Sb₂Se₃ (#14), isolated sheet, layer number N = 1; r2SCAN+D3(BJ); E_vac − E_VBM 5.42 eV [lab value: Sb2Se3 (orthorhombic, Pbnm setting, Pnma): ionisation energy 5.13 eV ((100) face, XPS valence band edge and secondary electron cut-off)]
Zn₅SSe₃Te (#160), (112̄0) facet, film 8.0 angstroms in thickness; PBEsol+D3(BJ); E_vac − E_VBM 5.64 eV
ordered PdSe₀.₅S₁.₅ (#7), isolated sheet, thickness of 3 layers; r2SCAN+rVV10; E_vac − E_VBM 5.07 eV
Cu2ZnSiSSe3 (Cm), (010) surface, 3.8 Å film; HSEsol; E_vac − E_VBM 6.14 eV
ordered GaAs₀.₈Sb₀.₂ (#82), (100) facet, film 13.6 angstroms in thickness; HSE; E_vac − E_VBM 4.95 eV
SrGe₂As₂, isolated sheet; HSE; E_vac − E_VBM 4.65 eV
NbTeI₃ (#13), isolated sheet, layer number N = 1; vdW-DF3-opt1; E_vac − E_VBM 5.35 eV
KZnP, (112̄0)-oriented slab, thickness t ≈ 10 Å (ordered-cell indices), Na substitution at the outermost K sites; r²SCAN; E_vac − E_VBM 3.84 eV
HfS (#109), (110) facet, film 8.3 angstroms in thickness; HSE; E_vac − E_VBM 2.88 eV
Rb₂ZrBr₆, (111)-oriented slab, thickness t ≈ 12 Å (ordered-cell indices), K substitution at the outermost Rb sites; PBEsol+SOC; E_vac − E_VBM 6.36 eV
In₄NP₃, (112̄0)-oriented slab, ca. 10 Å thick, outermost phosphorus exchanged for antimony; GGA-PBEsol; E_vac − E_VBM 4.85 eV
KCaBrI₂ (#11), (010) facet, film 9.1 angstroms in thickness; MVS; E_vac − E_VBM 6.61 eV
KSnH (#11), (010) facet, film 6.9 angstroms in thickness; HSE; E_vac − E_VBM 3.09 eV
KHSe₃ (#2), (100) facet, film 12.6 angstroms in thickness; BEEF-vdW; E_vac − E_VBM 4.95 eV
Cr₂MnZnF₈ (#12), (100) facet, film 6.8 angstroms in thickness; r2SCAN+rVV10 (remark: not the ground state); E_vac − E_VBM 3.14 eV
ordered Ga₀.₇₅Al₀.₂₅N (#8), (010) facet, film 6.3 angstroms in thickness; GGA-PBEsol; E_vac − E_VBM 5.93 eV
Mg₂ZnSSe₂ (#36), (100) facet, film 6.2 angstroms in thickness; HSE; E_vac − E_VBM 6.42 eV
W₃S₄Te₂ (#8), isolated sheet, layer number N = 1; r2SCAN+D3(BJ) (remark: doubtful); E_vac − E_VBM 4.78 eV
InGa2P2Sb (Cm), (010) surface, 4.1 Å film; GGA-PBEsol; E_vac − E_VBM 5.25 eV
Ga₅PAs₃Sb (#44), (010) facet, film 8.1 angstroms in thickness; r2SCAN+D3(BJ); E_vac − E_VBM 4.91 eV
Na₂PtS₂ (#71), (010) facet, film 16.5 angstroms in thickness; r²SCAN; E_vac − E_VBM 4.91 eV
CaScCuSe₃ (#11), (010) facet, film 7.7 angstroms in thickness; r2SCAN+D3(BJ); E_vac − E_VBM 5.19 eV
Ag₂AlF₅, (010)-oriented slab, thickness t ≈ 14 Å (ordered-cell indices), Br substitution at the outermost F sites; PBEsol+D3; E_vac − E_VBM 6.29 eV
MgHf₂O₅ (#63), (001) facet, film 5.2 angstroms in thickness; optB88-vdW; E_vac − E_VBM 5.53 eV